Q: What does PET-OMat-S (machine-learned potential) give for γ''-iron mononitride?
A: The formation energy is -0.21 eV atom⁻¹.

Task: estimate the DFT-PBEsol result for Hf2ZrSnO8 (space group Immm).
Answer: formation energy -3.06 eV atom⁻¹

Task: estimate the DFT (LDA) result for Ga2AlP3 (space group Imm2) (remark: doubtful: it includes the strain energy of another functional's geometry).
Answer: formation energy -0.48 eV atom⁻¹

Q: What does DFT-r2SCAN give for β-Ga2O3 (space group C2/m)?
A: The formation energy is -2.11 eV atom⁻¹.
Experiment gives Ga2O3 (C2/m) a formation enthalpy of -1089.1 kJ/mol (β, monoclinic).

Q: What does SevenNet-0+D3(BJ) (machine-learned potential) give for CsCl-type RbI (space group Pm-3m)?
A: The formation energy is -1.78 eV atom⁻¹.
In the lab, RbI (Fm-3m) shows a formation enthalpy of -328 kJ/mol (298 K).

Q: What does DFT-r2SCAN give for Ga2AlAs3 (space group Cc)?
A: The formation energy is -0.50 eV atom⁻¹.

Task: estimate the r2SCAN+D4 result for ordered InTe0.25Se0.5S0.25 (space group Pm).
Answer: formation energy -0.62 eV atom⁻¹

Q: What does DFT-PBE give for ordered Sc0.5Al0.5N (space group P4/mmm)?
A: The formation energy is -1.39 eV atom⁻¹.

Q: What does DFT-r2SCAN give for TaSi5C6 (space group P3m1)?
A: The formation energy is -0.22 eV atom⁻¹.

Task: estimate the DFT (LDA) result for zinc-blende GaAs (space group F-43m) (remark: doubtful: it includes the strain energy of another functional's geometry).
Answer: formation energy -0.30 eV atom⁻¹
When GaAs (F-43m) is measured, the formation enthalpy is -71 kJ/mol (298 K).

Q: What does BLYP give for In2ScAlO6 (space group R3)?
A: The formation energy is -2.43 eV atom⁻¹.

Q: What does rSCAN give for InGaAlAs3 (space group P3m1) (remark: doubtful: it includes the strain energy of another functional's geometry)?
A: The formation energy is -0.47 eV atom⁻¹.

Q: What does MS2 give for Cd4ZnSe5 (space group Cm) (remark: doubtful: it includes the strain energy of another functional's geometry)?
A: The formation energy is -0.58 eV atom⁻¹.

Task: estimate the SevenNet-0 (machine-learned potential) result for a sheet of W2Te3S.
Answer: formation energy -0.36 eV atom⁻¹

Task: estimate the DFT-PBE result for indium monotelluride (space group C2/m) (remark: doubtful: it includes the strain energy of another functional's geometry).
Answer: formation energy -0.28 eV atom⁻¹
Experimentally, InTe (I4/mcm) has a formation enthalpy of -71.2 kJ/mol (298.15 K, direct synthesis in a calorimetric bomb).

Task: estimate the PET-MAD-S 1.6 (machine-learned potential) result for Pd2AuCu3Sn6 (space group R3).
Answer: formation energy -0.18 eV atom⁻¹

Task: estimate the DFT-r2SCAN result for a freestanding sheet of Ni2SbPS6 (space group P31m) (1 layer) (remark: doubtful: it includes the strain energy of another functional's geometry).
Answer: formation energy -0.27 eV atom⁻¹

Q: What does r2SCAN+D3(BJ) give for a freestanding sheet of WSSe (space group P3m1) (1 layer)?
A: The formation energy is -0.70 eV atom⁻¹.

Q: What does PBE+D4 give for Bi2O2Se (space group I4/mmm) (remark: doubtful: it includes the strain energy of another functional's geometry)?
A: The formation energy is -1.10 eV atom⁻¹.
In the lab, it shows a formation enthalpy of -437.7 kJ/mol (298 K, temperature dependence of measured decomposition pressure).

Task: estimate the DFT-PBE result for C54 TiSi2 (space group Fddd) (remark: doubtful: it includes the strain energy of another functional's geometry).
Answer: formation energy -0.55 eV atom⁻¹
As measured, it has a formation enthalpy of -42.9 kcal/mol (orthorhombic).

Task: estimate the PET-MAD-S 1.6 (machine-learned potential) result for niobium subcarbide (space group Pnma).
Answer: formation energy -0.62 eV atom⁻¹
As measured, Nb2C (phase not stated) has a formation enthalpy of -45.4 kcal/mol (298 K).

Task: estimate the MACE-MPA-0 (machine-learned potential) result for LuYO3 (space group Cm).
Answer: formation energy -3.70 eV atom⁻¹

Q: What does PBE+D3(BJ) give for MgCdZn6O8 (space group Imm2) (remark: doubtful: it includes the strain energy of another functional's geometry)?
A: The formation energy is -1.49 eV atom⁻¹.

Task: estimate the PET-OMat-S (machine-learned potential) result for a freestanding sheet of GaSbTe3 (space group R3m) (1 layer) (remark: doubtful: it includes the strain energy of another functional's geometry).
Answer: formation energy -0.13 eV atom⁻¹

Task: estimate the SCAN result for 3R-niobium disulphide (remark: doubtful: it includes the strain energy of another functional's geometry).
Answer: formation energy -1.21 eV atom⁻¹
In experiments on NbS2 (phase not stated), the formation enthalpy is -356 kJ/mol, or -1.23 eV/atom (298.15 K).

Task: estimate the MACE-MPA-0+D3(BJ) (machine-learned potential) result for ordered Hf0.25Zr0.25Ti0.5O2 (space group I-4).
Answer: formation energy -3.44 eV atom⁻¹

Q: What does DFT-PBE give for NaO3Br (space group P2_13) (remark: doubtful: it includes the strain energy of another functional's geometry)?
A: The formation energy is -0.55 eV atom⁻¹.
In the lab, it shows a formation enthalpy of -334 kJ/mol, or -0.692 eV/atom (298 K).

Task: estimate the r2SCAN+D3(BJ) result for ordered HfSnS1.5Te2.5 (space group Pm).
Answer: formation energy -0.74 eV atom⁻¹

Q: What does AM05 give for HfMoN2 (space group P-6m2) (remark: doubtful: it includes the strain energy of another functional's geometry)?
A: The formation energy is -1.01 eV atom⁻¹.

Task: estimate the DFT-r2SCAN result for ordered SnS1.25Se0.5Te0.25 (space group Cm) (remark: doubtful: it includes the strain energy of another functional's geometry).
Answer: formation energy -0.41 eV atom⁻¹

Task: estimate the DFT-r2SCAN result for silver perrhenate scheelite.
Answer: formation energy -1.41 eV atom⁻¹
In experiments on AgReO4 (I41/a), the formation enthalpy is -1.27 eV/atom (298 K).

Q: What does DFT-PBE give for layered hexagonal aluminum nitride?
A: The formation energy is -1.23 eV atom⁻¹.
Measurements on AlN (wurtzite, P63mc) find a formation enthalpy of -318.4 kJ/mol (300 K).